DFT results

When SnPbMg2Se2Te2 (P3m1, no. 156) is calculated with SCAN, the mean atomic volume is 32 Å³/atom.

We ran PET-OMat-S (machine-learned potential) on Pd2Au2In3Sn (Pmm2, no. 25) and found that its Voigt–Reuss–Hill shear modulus is 16.41 GPa, its Young's modulus (Voigt–Reuss–Hill average) is 46.12 GPa, its Poisson's ratio (Hill) is 0.405, its polycrystalline longitudinal sound velocity is 3.081 km/s, its v_t (polycrystal) is 1.232 km/s and its Debye temperature (elastic) is 151.7 K.

We ran PBEsol+D3(BJ) on InAl2C (P63/mmc) (at 6 GPa) and found that its electronic DOS in a window of about ±0.2 eV centered on the Fermi energy is 0.134 states/eV per atom.

When Mg2Pd2TeSeO12 (C2, no. 5) is calculated with hybrid DFT (HSE06), the mean atomic volume is 11 Å³/atom.

When NaFeO6I (P312) (at 5 GPa) is calculated with DFT (r2SCAN), the absorption edge at α = 10 μm⁻¹ is 2.526 eV, the R at 589 nm is 19.18 %, the optical constant n at 589 nm is 2.558, the absorption index k at 589 nm is 0.009, the optical constant n at 193 nm is 1.576 and the absorption index k at 193 nm is 0.987.

When TaCo2 (Fd-3m, no. 227) (spin polarisation off) is calculated with OFR2, the mean atomic volume is 12 Å³/atom. In the lab, TaCo2 (Fd-3m) shows a volume of 12.59 Å³/atom (diffraction).

When NiRhF6 (P-3, no. 147) is calculated with DFT (r2SCAN), the magnetization M is 0.2 μB per atom.

We ran DFT (LDA) on BaCaHf2O6 (Fm-3m, no. 225) (keeping the BaSrHf2O6 lattice) and found that its theoretical minimum direct band gap is 3.539 eV.

We ran PET-OMat-S (machine-learned potential) on YSc2AlN4 (Pmmm, no. 47) and found that its mean atomic volume is 12 Å³/atom.

When MoMnAs (P4/nmm, no. 129) is calculated with optB86b-vdW, the magnetization M is 0.0 μB per atom.

We ran DFT (r2SCAN) on UCoGa5 (P4/mmm, no. 123) (+1.5% (001) biaxial strain) and found that its mean atomic volume is 17 Å³/atom. Experiment gives unstrained UCoGa5 (P4/mmm) a volume of 17.24 Å³/atom (diffraction).

When cubic antiperovskite Sr3SiO (Pm-3m) is calculated with DFT (PBEsol), the bulk elastic modulus is 53 GPa.